Computed values

Within optB88-vdW, PbFCl-type bismuth oxybromide (uniaxial [100] strain of +0.75%) (remark: without LO-TO splitting) is found to have an ω_max(Γ) of 429 cm-1.
NaYbS2 (R-3m) (at the lattice parameters of NaYbSe2) was studied in DFT (PBEsol) (remark: without LO-TO splitting), where its ω_max(Γ) equals 253 cm-1.
ScInAl2O6 (R3) (-4.5% uniaxial strain along [0001]) was studied in DFT (PBEsol), where its calculated minimum direct energy gap equals 2.916 eV.
CoFePdNi5 (P4/mmm) was studied in DFT (PBE), where its density of states within about 0.2 eV of the Fermi energy equals 1.335 states/eV per atom, its DOS spin polarization near E_F equals -76.99 % and its max. atomic spin moment m_s equals 3.108 Bohr magnetons.
Within DFT (PBEsol), LiPbH3 (Pm-3m) (remark: without LO-TO splitting) is found to have an ω_max(Γ) of 1110 cm-1.
Within DFT (PBE), Mg5ZnO6 (C2/m) (+0.75% (010) biaxial strain) is found to have an effective mass of electrons of 0.32 m_e.
Within BLYP+D3, wurtzite GaP (P63mc) (-2.4% uniaxial strain along [0001]) is found to have an atomic volume of 21.1 Å³ per atom. When unstrained GaP (F-43m) is measured, the volume is 20.24 Å³/atom (diffraction).
A 2D slab of Ga3TeSeS was studied in revPBE (remark: doubtful: it includes the strain energy of another functional's geometry), where its ΔE_f equals -0.51 eV/atom.
Within WC, niobium phosphide (Fm-3m) is found to have a density of states within about 0.2 eV of the Fermi energy of 0.731 states/eV per atom and a mean magnitude of the group velocity on the Fermi surface of 6.758 10⁵ m/s.
wurtzite gallium nitride (under biaxial strain of +2% in the (0001) plane, other dimensions fixed) was studied in AM05, where its directionally averaged hole effective mass (harmonic mean) equals 0.348 m_e, its strain energy per atom equals 12.53 meV atom⁻¹ and its direction-averaged in-plane stress σ_ip (positive for tension) equals 8.156 GPa. In experiments on unstrained GaN (hexagonal, P63mc), the hole mass is 0.8 m_e (300 K).
Within DFT (r2SCAN), CZTSe (I-42m) (under an applied pressure of 4 GPa) is found to have an a-axis length of 5.588 Å, a length of lattice vector c of 11.21 Å, a ρ of 5.947 g/cm^3 and an average distance from each atom to its closest neighbor of 2.394 Å. In experiments on Cu2ZnSnSe4 (stannite, I-42m) at ambient pressure, a = 5.681, c = 11.34 Å (300 K) and the density is 5.67 g/cm³ (298 K).
B2 YRh (under an applied pressure of 8 GPa) was studied in SevenNet-l3i5 (machine-learned potential) (remark: without LO-TO splitting), where its ω_max(Γ) equals 147 cm-1.
Within rVV10, WMoSTe3 (P3m1) (uniaxial [1-100] strain of +2.4%) (remark: without LO-TO splitting) is found to have an ω_max(Γ) of 366 cm-1.
Within HSE06@PBE, zirconium disulfide (P42/nmc) is found to have a calculated minimum direct energy gap of 1.959 eV.
Within DFT (LDA), AgCuCr2Se4 (Cm) (+3% (001) biaxial strain) is found to have a net magnetic moment μ of 0.75 μ_B/atom.
Within revPBE, h-BN (P63/mmc) (-3% uniaxial strain along [1-100], other dimensions held) is found to have a calculated minimum direct energy gap of 3.741 eV. When BN (hexagonal (h-BN), P63/mmc) is measured, the smallest direct gap is 6.4 eV (film, 300 K, photocurrent spectroscopy).
Within revPBE, layered hexagonal AlN (P63/mmc) (started as P63/mmc) (remark: doubtful: it includes the strain energy of another functional's geometry) is found to have an energy difference ΔE with respect to the wurtzite phase of 118.0 meV atom⁻¹.
Within PET-MAD-S 1.6 (machine-learned potential), ZrTi3Nb2N6 (P4/mmm) (uniaxial [100] strain of +4.5%) is found to have an atomic volume of 10.6 Å³ per atom.
Within DFT (PBE), FePtNi6 (P4/mmm) (+1.12% shear deformation between [100] and [001]) is found to have a net magnetic moment μ of 0.88 μ_B/atom.
Within PW91, Lu2CuGa8 (P4/mmm) is found to have a ΔE_f of -0.35 eV/atom.
Within MACE-MPA-0 (machine-learned potential), TiWO5 (I4mm) is found to have an atomic volume of 18.0 Å³ per atom.
Within PET-OMat-S (machine-learned potential), Li2InPb (P63/mmc) (remark: without LO-TO splitting) is found to have an ω_max(Γ) of 320 cm-1.
Sn2Ge3Si3 (Cm) (-0.8% uniaxial strain along [001]) was studied in DFT (LDA), where its atomic volume equals 24.1 Å³ per atom.
Within rSCAN, Ga2TeSe (P63mc) (remark: doubtful: it includes the strain energy of another functional's geometry) is found to have a ΔE_f of -0.54 eV/atom.
Within SevenNet-0 (machine-learned potential), TaMnNiAl (F-43m) is found to have a softest optical mode frequency at q = 0 (negative if unstable) of 125.6 cm-1.
Within PET-OMAD-S (machine-learned potential), Au2PbP2 (Cmcm) (+1.5% (001) biaxial strain) is found to have an atomic volume of 21.1 Å³ per atom. Measurements on unstrained Au2PbP2 (Cmcm) find a volume of 20.64 Å³/atom (diffraction).
cubic HfO2 (Fm-3m) was studied in GW (G0W0 from PBE), where its calculated band gap equals 5.32 eV. Measurements on HfO2 (phase not stated) find a band gap of 6.0 eV (gate dielectric).
Within DFT (r2SCAN), B2 ruthenium aluminide (under an applied pressure of 12 GPa) is found to have an a-axis length of 2.934 Å, a ρ of 8.416 g/cm^3, an average distance from each atom to its closest neighbor of 2.541 Å, a shortest Ru nearest-neighbour distance of 2.541 Å, a largest Ru–ligand distance in the first coordination shell of 2.541 Å and a volume strain ε_V of -4.727 %. In the lab, RuAl (Pm-3m) at ambient pressure shows a = 2.992 Å (diffraction). In the lab, RuAl (CsCl type (B2), Pm-3m) at ambient pressure shows a density of 7.87 g/cm³ (theoretical density).
beta-tridymite SiO2 (P63/mmc) (+1.6% uniaxial strain along [0001], other dimensions held) was studied in DFT (PBEsol), where its average distance from each atom to its closest neighbor equals 1.618 Å, its shortest O nearest-neighbour distance equals 1.617 Å and its largest O–ligand distance in the first coordination shell equals 1.625 Å.
GeSiO4 (P21/c) (uniaxial [100] strain of -0.5%) was studied in DFT (PBEsol), where its calculated minimum direct energy gap equals 2.783 eV.
Within DFT (PBEsol), Cu2InGaO4 (P-3m1) (under an applied pressure of 12 GPa) is found to have an effective mass of electrons of 0.49 m_e.
KO4Cl (F-43m) (under an applied pressure of 4.5 GPa) was studied in DFT (PBE), where its atomic volume equals 15.6 Å³ per atom. In experiments on KO4Cl (F-43m) at ambient pressure, the volume is 17.37 Å³/atom (diffraction).